DFT results

formula; symmetry; system; measured; theory; result
β-SiC; -; +1.5% shear strain between [110] and [001]; "unstrained SiC (F-43m): electronic permittivity 6.52; unstrained SiC (cubic, F-43m): refractive index 2.6525 (at 589 nm, 300 K, high purity, defect free)"; DFT-PBEsol; "lowest zone-center optical phonon frequency (negative if imaginary) 778.1 cm⁻¹; mean high-frequency relative permittivity 7.073; mean long-wavelength refractive index 2.659"
MgCd₂Zn₂O₅; R3m; -; -; HISS; m_e* 0.30 m_e